First-principles data

formula	symmetry	system	measured	method	remark	theoretical E_g [eV]
Al1 Ga1 In2 O6	P-6m2, #187	-	-	PBEsol	-	1.8
HgZn3Se2Te2	Pmm2	+0.5% uniaxial strain along [100]	-	PBE0@PBE	-	1.9
Al2 Hf1 O6 Sr1	I-42m, #121	-	-	mBJ	-	4.8
Mo	Im-3m	at 2 GPa	Mo (Im-3m) at ambient pressure: band gap = 0 eV (a metal, no gap)	PBEsol	-	0.0
orthorhombic BaH2	-	-	-	PBE	-	2.8
ilmenite-type MgGeO3	R-3, #148	cell parameters taken from MgTiO3	unstrained MgGeO3 (Pbca): optical gap = 5.68 eV (polycrystal, 295 K, diffuse reflectance)	HSE06	-	5.7
NaLi5Bi2	P3m1	-	-	PBEsol	-	0.5
Si3 Sn2	Cm, #8	(001) biaxial strain, ε_∥ = +2%, ε_⊥ = 0	-	PBE0@PBE	doubtful: the step to a band edge, which was taken from another method's bands, may not hold here	1.4